Crystal  Space group  Case  Theory  Remark  Volume [Å³ per atom]  expt.
Co2IrSi6  #164  -  PET-OMat-S (machine-learned potential)  -  13.8  -
InCl  #139  -  r2SCAN+rVV10  -  32.8  InCl (P213): volume 29.56 Å³/atom (diffraction)
MoCrO5S  Pm  -0.5% biaxial strain in the (001) plane  LDA  doubtful: it relaxed to a cell whose proportions differ from the given one's by over 8%  15.3  -
CuSn4  #68  (010)-plane biaxial strain: +3%  PBE  -  25.2  -
CoTiNi2Ge4  #6  (100)-plane biaxial strain: +1%  PBEsol  -  14.1  -
Ga2BC2  #139  -  PBE  -  11.3  -
Cr2Tl  #139  (001)-plane biaxial strain: -1.5%  PBE  -  15.2  -
CuCrOS  Pm  -  PET-OMat-S (machine-learned potential)  -  13.8  -
Sc3Al2GaN6  #12  -  MACE-MPA-0 (machine-learned potential)  -  10.4  -
SnSi2O6  #5  (100)-plane biaxial strain: -2.4%  rigid-ion Morse (force field)  -  14.3  -
rhombohedral double perovskite Ba2BiTaO6  -  (0001)-plane biaxial strain: -2%  PBE  -  15.9  -
LiGaO2  P4/mmm  +0.8% uniaxial strain along [001]  LAK  -  8.6  unstrained LiGaO2 (Pna21): volume 10.75 Å³/atom (diffraction)
WC-type ZrS  #187  -  PBEsol  -  17.3  ZrS (P4/nmm): volume 19.88 Å³/atom (diffraction)
Sn7Ge3Si2  #156  -  PET-MAD-S 1.6+D3(BJ) (machine-learned potential)  -  29.2  -
ordered PbS0.5Se0.5  #166  -  PET-MAD-S 1.6 (machine-learned potential)  -  28.1  -
Sn5SSe2Te2  Imm2  -  PBEsol  -  27.7  -
W2MoSi6  #12  (001)-plane biaxial strain: -1.5%  PET-OMAD-S (machine-learned potential)  -  13.1  -
RhCu2Al6  I4/mmm  at 3 GPa  MS2  -  15.7  -
Hf4Al2CN  #164  -  PBE  -  16.3  -
V12AlSn3  #47  (100)-plane biaxial strain: +2.25%  PET-OMat-S (machine-learned potential)  -  15.3  -
InAlS3  #161  (0001)-plane biaxial strain: +2%  PBEsol  -  19.7  -
WSSe  #164  (0001)-plane biaxial strain: -1%  PET-MAD-S 1.6+D3(BJ) (machine-learned potential)  -  19.0  -
HfGeSi2O8  P2  -  PBE  -  10.6  -
Cu2PbO2  #15  (010)-plane biaxial strain: -1.5%  PBE  -  15.6  unstrained Cu2PbO2 (C2/c): volume 15.08 Å³/atom (diffraction)
fluorite-type AuIn2  -  -  optB88-vdW  -  25.0  volume 22.91 Å³/atom (diffraction)
ordered Sn0.625Si0.375  #8  -  optB88-vdW  -  30.3  -
IrPt7Si8  Pm  -3% biaxial strain in the (100) plane  PBE  -  14.8  -
ordered AlSe0.5S0.5  #187  -  r2SCAN+D4  -  23.4  -
YSc2N3  #12  (001)-plane biaxial strain: +0.5%  r2SCAN  -  12.6  -
SnO2  #180  -  rigid-ion Morse (force field)  -  24.0  SnO2 (P42/mnm): volume 11.91 Å³/atom (diffraction)
ordered In0.4Ga0.6P0.4As0.6  #44  -  LDA  -  23.2  -
ZnGeN2  #156  -  PBEsol  -  11.5  ZnGeN2 (Pna21): volume 11.40 Å³/atom (diffraction)